Computed values

crystal	symmetry	system	functional	remark	result	observed
Ba3TaTi2O9	Cmmm	-1% uniaxial strain along [001]	PBEsol	-	volume 12.8 Å³/atom	-
h-BN	P63/mmc	+3.6% shear strain between [1-100] and [11-20]	MS2	-	electron effective mass 0.55 m_e	-
CoFe6Mn	P4/mmm	0% unlike-species pairs, P4/mmm ordering	r2SCAN+rVV10	doubtful	volume 11.8 Å³/atom	-
O6Pb2SnTi	Pmm2	-	PW91	-	theoretical smallest direct gap 1.915 eV	-
AlTi	P-6m2	-3% equibiaxial strain in (0001), other strain components zero	r²SCAN	-	density of states within about 0.2 eV of the Fermi level 0.972 states/eV per atom; mean Fermi velocity 3.511 10⁵ m/s	-
RbSe6Te2	R-3m	external pressure of 2 GPa	rev-vdW-DF2	-	volume 32.9 Å³/atom	-
In4SiO8	C2/m	-	r²SCAN	-	volume 13.0 Å³/atom	-
AgCo	P-6m2	uniaxial strain ε = -3% along [11-20]	MACE-MPA-0 (machine-learned potential)	-	volume 14.6 Å³/atom	-
O3W	Pm-3m	+1% (001) biaxial strain	AM05	-	lowest optical phonon at the zone centre (negative if imaginary) -325.3 cm⁻¹	-
GaLaO3	Imma	-2.4% (010) biaxial strain	PBEsol	-	volume 11.4 Å³/atom	unstrained GaLaO3 (Pnma): volume = 11.78 Å³/atom (diffraction)
MnMoGe2	P21	+2% biaxial strain in the (001) plane	WC	-	magnetic moment 0.63 μB/atom	-
NaO2W	R-3m	-	TPSS	doubtful: it includes the strain energy of another functional's geometry	formation energy -1.55 eV/atom	-
Ge3Si5	C2/c	-	PBE	doubtful	electron effective mass 0.26 m_e	-
O6SnSr2Ti	Pmm2	-	PBE	doubtful	hole mass (harmonic mean over directions) 1.172 m_e	-
monoclinic Li2O3Zr	C2/c	+1% equibiaxial strain in (001), other strain components zero	PBE	-	energy relative to the unstrained cell 1.491 meV/atom; mean in-plane stress, positive in tension 2.341 GPa	-
CoCrO4	Cmcm	-	PBE	-	volume 11.8 Å³/atom	volume = 11.92 Å³/atom (diffraction)
CSi3	P-4m2	-	GFN1-xTB (tight binding)	-	bulk modulus 129 GPa	-
HgSe2	Pa-3	-	PW91	-	theoretical band gap 0.00 eV	-
AlCr4CuS8	F-43m	+1% (111) biaxial strain	PBE	-	magnetic moment 0.86 μB/atom	-
CdO4SnZn2	Pm	-	optB88-vdW	-	electron effective mass 0.83 m_e	-
AsMgNa	P4/nmm	-2.25% (001) biaxial strain	r2SCAN+rVV10	-	energy relative to the unstrained cell 4.281 meV/atom; mean in-plane stress, positive in tension -1.872 GPa	-
wurtzite AlN	P63mc	-	PBE0	-	theoretical smallest direct gap 6.284 eV	band gap = 6.2 eV (adamantine, 300 K)
GeTiO4	F-43m	on the lattice of GeSiO4	PBEsol	-	mean distance from the Ti site to its 4 nearest neighbours 1.692 Å	-
wurtzite GaSb	P6_3mc	-	vdW-DF-cx	-	volume 29.6 Å³/atom	-